DFT results

crystal, symmetry, case, experiment, functional, remark, result
tetragonal Ni5GaP, P4/mmm, -, -, DFT (r2SCAN), -, magnetic moment per atom 0.00 Bohr magnetons per atom
ZnSe(1 0 0), -, -, "ZnSe (F-43m): surface energy 0.6 J/m² ((110) face, fracture energy, fracture experiments)", r²SCAN+rVV10, -, surface energy γ 0.73 J/m^2
NdTh, R-3m, (01-12) surface, -, DFT (r2SCAN), -, surface energy γ 0.95 J/m^2
orthorhombic Pr2CoC, Immm, -, -, DFT (r2SCAN), -, incompressibility 50 GPa
cubic Cu7Ge, Fm-3m, -, -, DFT (r2SCAN), -, negative of the reaction energy (−ΔE_r) with solid S 0.88 eV per S atom; weight gain in the first step of sulfur uptake 24.8 %
tetragonal CdAl4P4Se, I-4, -, -, AFQMC on cohesion (against r²SCAN), -, auxiliary-field quantum Monte Carlo correction to the cohesive energy 0.09 eV/atom
orthorhombic KCuSe2(0 1 0), Pmmm, -, -, r²SCAN+rVV10, -, electron work function 1.98 eV
τ-Ta2Co21B6, -, -, -, PBEsol+DMFT at 600 K with a fixed double counting, -, "percentage of magnetic-ion-derived states at the poorer edge of the DMFT gap E_g, reported as 0 if E_g is zero or set by a wide band 0.00 %; DMFT average long-lived local moment per Co atom 0.42 Bohr magnetons"
RbAg2I3, Cmcm, -, -, G₀W₀@HSE06, -, minimum direct G0W0 band gap (HSE06 starting point) 4.01 eV; difference between the lowest direct and fundamental band gaps (E_dir − E_g) from G₀W₀ on top of HSE06 0.00 eV
hexagonal DyMn6GaGe5, P-6m2, -, -, DFT (r2SCAN), -, crystallographic density D_x 7.74 g cm⁻³; decomposition energy (negative if stable) 38 meV per atom; electronic density of states at the Fermi level N(E_F) 0.55 per eV per atom
rhombohedral RbSrCl3, R-3, -, -, "diffusion Monte Carlo on cohesion (with LDA's fixed nodes, against r²SCAN)", -, DMC correction to the cohesive energy 0.02 eV/atom
hexagonal Sc5Si3, P63/mcm, -, "formation enthalpy -719.1 kJ/mol, or -0.9316 eV/atom (solute-solvent drop calorimetry at 1473 K)", the RPA on formation and cohesion (on r²SCAN's orbitals), -, compound formation energy from RPA total energies -0.77 eV/atom; E_coh (RPA) 4.91 eV/atom
HfSi, Cmcm, no spin, "HfSi (FeB type, Pnma): density 10.27 g/cm³", DFT (r2SCAN), -, crystallographic density D_x 10.17 g cm⁻³; E_coh 6.37 eV/atom; electronic density of states at the Fermi level N(E_F) 0.219 per eV per atom
orthorhombic La2ZnGa3(1 1 1), Fmmm, -, -, DFT (r2SCAN), -, surface energy γ 0.96 J/m^2
delafossite CuInO2, R-3m, -, -, DFT (r2SCAN), -, incompressibility 140 GPa
orthorhombic Ti2Ta3B6, Cmmm, -, -, DFT-PBEsol, -, modulus of elasticity in shear 231 GPa; modulus of elasticity 543 GPa
monoclinic Fe7Ni3, C2/m, -, -, "r²SCAN+DMFT at 600 K with a fixed double counting, paramagnetic", -, DMFT-calculated electronic gap of the paramagnet 0.0 eV; maximum DMFT instantaneous local moment √⟨m_z²⟩ 2.51 Bohr magnetons; largest long-lived local moment along one axis in paramagnetic DMFT 2.11 Bohr magnetons
cubic Ca3SbN, Pm-3m, -, -, diffusion Monte Carlo on cohesion (with LDA's fixed nodes), -, DMC cohesive energy 3.84 eV/atom
monoclinic Ba3Si2As4, C2/c, -, volume 30.00 Å³/atom (diffraction), DFT (r2SCAN), -, volume per atom 30.7 Å³/atom
tetragonal NbNi15Sb4(0 0 1), P4/mmm, -, -, DFT (r2SCAN), -, surface energy γ 1.48 J/m^2
hexagonal TiCrC2, P63/mmc, -, -, HISS, -, theoretical E_g (HISS) 0.00 eV
Y5Au2, C2/c, (111) surface, -, DFT (r2SCAN), -, surface energy γ 1.17 J/m^2
double perovskite Ba2YSbO6, Fm-3m, -, -, AFQMC on the volume (with the RPA's size correction), -, bulk modulus K calculated with AFQMC 140 GPa; volume from auxiliary-field quantum Monte Carlo 14.90 Å³/atom; auxiliary-field quantum Monte Carlo correction to the volume -0.7 %
tetragonal Rb3TlF6, I4/mmm, -, -, DFT (r2SCAN), -, formation energy from the elements -2.55 eV/atom
tetragonal Sr3SiO5, I4/mcm, -, -, DFT (r2SCAN), -, formation energy from the elements -3.21 eV/atom
orthorhombic BaCr2O4, Pmmn, -, -, r²SCAN+U, -, formation energy from the elements -2.61 eV/atom
La3Au3Bi4, I-43d, (411) surface, -, DFT (r2SCAN), may be polar, surface energy γ 0.88 J/m^2
CsCl-type TiCo, -, -, "formation enthalpy -82.6 kJ/mol (298 K, direct synthesis calorimetry)", DFT (r2SCAN), -, formation energy from the elements -0.41 eV/atom
mullite-type YMn2O5, -, -, -, hybrid DFT (HSE06), -, elastic modulus E at the HSE06 level 239 GPa; modulus of elasticity in shear 93.3 GPa; bulk modulus calculated with the HSE06 hybrid functional 180 GPa
orthorhombic Mn2SiB2, Cmmm, -, -, DFT (r2SCAN), -, incompressibility 176 GPa
orthorhombic La2Rh5B4, Fmmm, -, -, DFT (r2SCAN), -, modulus of elasticity in shear 91 GPa; modulus of elasticity 234 GPa
orthorhombic Ti3Al5(1 1 2), Pmmm, -, -, DFT (r2SCAN), -, surface energy γ 1.65 J/m^2